r2SCAN predicts that a (0001)-oriented surface of lonsdaleite (carbon) (space group P63/mmc, No. 194) (hydrogen-terminated film, 10.4 Å thick) has an ionisation energy of 3.25 eV.

LDA gives a nanosheet of GeCrTe3 (space group R-3, No. 148) (thickness 1 layer) an ionisation energy of 5.16 eV.

HSE06@PBE predicts that a Tl3AsSe2S(010) slab (space group Cm, No. 8) (d_slab = 4.8 Å) has an ionisation energy of 5.03 eV.

PBEsol predicts that the (110) surface of RbNaTiF6 (space group F-43m) (9.0 Å film) has an ionisation energy of 8.31 eV.

revPBE gives a nanosheet of Ge2TeSe an ionisation energy of 4.24 eV.

LDA gives a nanosheet of ZrTiHf4S12 an ionisation energy of 6.39 eV.

PBE+D3(BJ) gives a nanosheet of BiSbSeTe2 (space group P2/m, No. 10) (2L) an ionisation energy of 4.88 eV.

HSE06@PBE predicts that the (11-20) surface of BaGeF6 (space group R-3m) (7.5 Å film) has an ionisation energy of 10.98 eV.

LDA gives the (100) surface of HfZr4O10 (space group I4/m) (8.0 Å film) an ionisation energy of 4.39 eV.

revTPSS gives a rutile tin dioxide(001) slab (space group P42/mnm, No. 136) (d_slab = 8.0 Å) an ionisation energy of 6.33 eV. Measurements on SnO2 (rutile, P42/mnm) find an ionisation energy of 8.5 eV.

optB88-vdW predicts that a nanosheet of 3R-molybdenum diselenide (space group R3m, No. 160) (thickness 1 layer) has an ionisation energy of 5.44 eV.

PBE+D3(BJ) predicts that a PbCdS2(10-10) slab (space group R-3m, No. 166) (d_slab = 4.6 Å) has an ionisation energy of 5.16 eV.